ZrGeTe [P4/nmm, No. 129], lattice fixed to that of ZrSnTe
functional: DFT (PBE)
mean nearest-neighbor separation: 3.003 Å
average nearest-neighbor distance at the 8-coordinate Ge site: 2.947 Å

Ni3IrGeSi3 [Pm, No. 6]
functional: DFT (PBEsol)
average nearest-neighbor distance at the 10-coordinate Ir site: 2.553 Å

V2PdS4Se2, 2D sheet, lattice fixed to that of PdTa2S4Se2
functional: DFT (PBE)
mean nearest-neighbor separation: 2.418 Å
vertical distance between the top and bottom atoms: 3.405 Å
average nearest-neighbor distance at the 7-coordinate V site: 2.496 Å

ε-FeSi [P2_13, No. 198]
functional: DFT (PBEsol)
isotropic shear modulus μ (Hill approximation): 149.3 GPa
Hill-averaged Young's modulus: 371.0 GPa
elastic stiffness coefficient c11: 417.6 GPa
elastic stiffness coefficient c12: 151.7 GPa
elastic stiffness coefficient c44: 161.3 GPa
ν_H: 0.243
experiment: shear modulus 116.5 GPa (ultrasonic interferometry with synchrotron X-rays), Young's modulus 310 GPa, C11 316.7 GPa (single crystal, 300 K), C12 105.8 GPa (single crystal, 6.5 K, ultrasonic pulse-echo), C44 139.2 GPa (single crystal, 6.5 K, ultrasonic pulse-echo)

chalcopyrite MgSiAs2
functional: DFT (PBE)
lattice parameter along the a axis: 5.967 Å
c: 10.82 Å
mass per unit volume: 3.486 g cm⁻³
mean nearest-neighbor separation: 2.449 Å
experiment: a = 5.908, c = 10.6 Å

GaInSc3N5 [I4mm, No. 107]
functional: DFT (PBEsol)
conduction-band effective mass: 0.26 m_e

AlAuS2 [P4/mmm, No. 123], under biaxial strain of +1% in the (010) plane
functional: rev-vdW-DF2
mean density of states in a window of roughly ±0.4 eV centred on E_F: 0.331 states/eV per atom
strain-induced change in total energy: 1.470 meV/atom
average in-plane stress (σ_xx + σ_yy)/2 (tensile > 0): 1.466 GPa

HgSnSeTe [Pmm2, No. 25], uniaxial ε_[001] = -3%, ε_⊥ = 0
functional: MACE-MPA-0 (machine-learned potential)
strain-induced change in total energy: 1.916 meV/atom
σ_uniaxial (tensile > 0): -0.668 GPa

FeNi [C2/m, No. 12], under biaxial strain of -0.75% in the (100) plane
functional: DFT (PBE)
average volume per atom: 11.2 Å^3/atom
experiment: unstrained FeNi (P4/mmm): volume 11.49 Å³/atom (diffraction)

Sc2O2S [P6_3/mmc, No. 194], under uniaxial strain of +1% in the [1-100] direction
functional: DFT (PBEsol)
lowest optical phonon frequency at Γ (imaginary shown as negative): 98.23 cm^-1
direction-averaged optical dielectric constant: 6.459
orientationally averaged refractive index in the long-wavelength limit: 2.541

HfO2 [P6_422, No. 181], at 4 GPa
functional: PET-OMAD-S (machine-learned potential)
average volume per atom: 11.2 Å^3/atom
experiment: HfO2 (P21/c) at ambient pressure: volume 11.53 Å³/atom (diffraction)

GaIn3PAs3 [R3m, No. 160]
functional: revTPSS
theoretical band gap: 0.00 eV

AlIn3O6 [R3, No. 146]
functional: HSE06@PBE
theoretical minimum direct band gap: 3.212 eV

NaCl-type GaP
functional: GFN1-xTB (tight binding)
isotropic shear modulus μ (Hill approximation): 36.84 GPa
Hill-averaged Young's modulus: 95.88 GPa
elastic stiffness coefficient c11: 141.7 GPa
elastic stiffness coefficient c12: 49.84 GPa
elastic stiffness coefficient c44: 31.79 GPa
experiment: GaP (F-43m): shear modulus 55.3 GPa (isotropic average of measured elastic constants), Young's modulus 140 GPa

In2TeSe [Cm], -1.2% biaxial strain in the (001) plane
functional: revPBE+D3(BJ)
theoretical minimum direct band gap: 0.481 eV

WC-type VN [P-6m2], at 9 GPa
functional: DFT (PBEsol)
mass per unit volume: 6.608 g cm⁻³
mean nearest-neighbor separation: 2.027 Å
shortest V–X distance (X any atom): 2.027 Å
experiment: VN (B1 rock-salt, Fm-3m) at ambient pressure: density 6.102 g/cm³ (calculated from X-ray lattice constant)

Bi2Co3S2 [C2/m, No. 12]
functional: DFT (PBE)
average nearest-neighbor distance at the 2-coordinate Co site: 2.157 Å

Ge2SnMgO4 [P4mm]
functional: HSE06@PBE
theoretical band gap: 2.10 eV

NbWS2Se2 [P-6m2]
functional: optB88-vdW
mean density of states in a window of roughly ±0.2 eV centred on E_F: 0.463 states/eV per atom

HfZr2VO8 [Amm2]
functional: DFT (PBEsol)
mass per unit volume: 7.068 g cm⁻³
mean nearest-neighbor separation: 2.002 Å
lattice parameter along the a axis: 3.501 Å
unit cell dimension b: 7.057 Å
c: 10.27 Å
average nearest-neighbor distance at the 4-coordinate V site: 1.946 Å

VZrN2 [R-3m, No. 166]
functional: r2SCAN meta-GGA
remark: doubtful: it includes the strain energy of another functional's geometry
formation energy from the elements: -1.51 eV per atom

ZrSrO3 [Imma, No. 74]
functional: LAK
remark: doubtful: it includes the strain energy of another functional's geometry
relative energy E_rel (reference: Cmcm structure): -1.92 meV/atom

BiV6Sb [P-6m2, No. 187]
functional: DFT (PBE)
average volume per atom: 16.0 Å^3/atom

MoIr9 [P-6m2]
functional: r2SCAN meta-GGA
mean density of states in a window of roughly ±0.2 eV centred on E_F: 1.039 states/eV per atom

Sc2Ge2S5 [P-3m1, No. 164]
functional: DFT-LDA
formation energy from the elements: -1.30 eV per atom

BaSO3 [P2_1/m, No. 11], lattice fixed to that of PbSO3
functional: DFT (PBEsol)
remark: without LO-TO splitting
highest-frequency Γ mode without LO–TO splitting: 952 cm^-1

GaAlB2As4 [P-42m, No. 111]
functional: DFT-LDA
remark: without LO-TO splitting
highest-frequency Γ mode without LO–TO splitting: 618 cm^-1

Pd2CoSi6 [P-3m1, No. 164]
functional: SevenNet-l3i5 (machine-learned potential)
remark: doubtful: it relaxed to a cell whose proportions differ from the given one's by over 8%
isotropic shear modulus μ (Hill approximation): 17.30 GPa
Hill-averaged Young's modulus: 49.70 GPa
elastic stiffness coefficient c11: 150.1 GPa
elastic stiffness coefficient c12: 113.1 GPa
elastic stiffness coefficient c13: 119.5 GPa
elastic stiffness coefficient c33: 163.6 GPa

Pb3ZrTi2O9 [Pm], -1.5% uniaxial strain along [010]
functional: DFT (PBEsol)
lattice parameter along the a axis: 5.851 Å
unit cell dimension b: 3.900 Å
c: 8.970 Å
mass per unit volume: 7.966 g cm⁻³
mean nearest-neighbor separation: 2.014 Å
shortest Zr nearest-neighbour distance: 1.957 Å

WMoO6 [P21], +2.25% uniaxial strain along [100]
functional: r2SCAN meta-GGA
σ_uniaxial (tensile > 0): 1.870 GPa

GeSi5 [P3m1, No. 156], at 3 GPa
functional: DFT (PBEsol)
theoretical band gap: 0.37 eV

SnHf5N6 [C2/m, No. 12], under biaxial strain of +1.2% in the (010) plane
functional: DFT (PBEsol)
lattice parameter along the a axis: 5.698 Å
unit cell dimension b: 9.591 Å
c: 5.701 Å
mass per unit volume: 12.37 g cm⁻³
mean nearest-neighbor separation: 2.234 Å
shortest Hf nearest-neighbour distance: 2.197 Å